We ran PBE0@PBE on SrSbSe3 (#148) and found that its calculated smallest direct gap is 2.941 eV.
We ran WC on magnesium lanthanum yttrium oxide (MgLaYO4) (#107) and found that its calculated smallest direct gap is 2.769 eV.
We ran HSE06 on cadmium zinc selenide (CdZn4Se5) (#119) and found that its calculated smallest direct gap is 2.029 eV. When Cd0.2Zn0.8Se (alloy, zincblende, F-43m) is measured, the band gap is 2.37 eV (film, 300 K, spectroscopic ellipsometry).
We ran PBEsol+SOC on yttrium aluminum nitride (YAlN2) (#187) and found that its calculated smallest direct gap is 0.518 eV.
When hafnium zirconium oxide (HfZrO4) (#59) (biaxially strained by +1.5% in the (001) plane) is calculated with PBE0@PBE, the calculated smallest direct gap is 6.806 eV.
We ran PBEsol on kappa-Al2O3 (biaxially strained by +1% in the (001) plane) and found that its calculated smallest direct gap is 4.785 eV. In experiments on unstrained Al2O3 (α, R-3c), the band gap is 8.8 eV (300 K).
We ran HSE06 on a two-dimensional crystal of lead selenide (PbSe) (-1% in-plane uniaxial strain perpendicular to the shortest lattice vector) and found that its calculated smallest direct gap is 1.658 eV.
We ran HSE06+D3(BJ) on indium aluminum arsenide (In3AlAs4) (#25) and found that its calculated smallest direct gap is 0.683 eV.